When Sn2Mg2Sr (I4/mmm, No. 139) is calculated with PBEsol, the E_form is -0.30 eV/atom. When SiO2 (Cc) (-0.8% biaxial strain in the (010) plane) is calculated with r²SCAN, the maximum first-shell Si–neighbour separation r_max is 1.615 Å. We ran PBEsol on Li2NaAs (R3m, No. 160) and found that its electron band mass is 0.10 mₑ. When Cd4ZnBeS6 (Cm, No. 8) is calculated with PET-OMAD-S (machine-learned potential), the volume per atom is 21.6 A^3/atom. When Zn2AgAu2Ca (P-3m1, No. 164) (-1% (0001) biaxial strain) is calculated with r²SCAN, the strain along the (0001) plane normal is 1.336 %. When MoP2 (C2/m) (+3% biaxial strain in the (001) plane, other dimensions held) is calculated with PBEsol, the calculated electronic band gap is 0.00 eV. Measurements on unstrained MoP2 (orthorhombic Cmc21) find a band gap of 0 eV (metallic, no gap). We ran HSE06 on TiTa2Cr (P4/mmm) and found that its wavenumber of the lowest-lying optical phonon at the Brillouin zone centre (negative if imaginary) is 72.30 cm^-1. When Al3BAs4 (R3m, No. 160) is calculated with HSE06, the calculated lowest direct band-gap energy E_dir is 1.097 eV. We ran r²SCAN on Sn2RbCsO3 (C2, No. 5) and found that its crystallographic density Dx is 4.810 g/cm3, its average nearest-neighbor distance is 2.352 Å, its lattice parameter along the a axis is 12.51 Å, its b lattice parameter is 8.863 Å, its cell length c is 8.853 Å and its β angle of the conventional unit cell is 134.9 deg. When Ca2K2IBr5 (P1, No. 1) is calculated with r2SCAN+rVV10, the mixing energy relative to KCaBr3 and KCaI3 in the R-3 structure is 3.286 meV atom⁻¹. We ran r2SCAN+D3(BJ) on 1T-zirconium(IV) sulfide and found that its crystallographic density Dx is 3.782 g/cm3, its average nearest-neighbor distance is 2.563 Å, its lattice parameter along the a axis is 3.671 Å, its cell length c is 5.844 Å and its ⟨dNN⟩ (Zr site, 6-fold coordination) is 2.563 Å. When it is measured, the density is 3.87 g/cm³ (C6 (CdI2 type), 298 K) and a = 3.662 Å (hexagonal). When In6NP4As (P3m1, No. 156) (under 1 GPa pressure) is calculated with r2SCAN+D4, the volume per atom is 23.9 A^3/atom.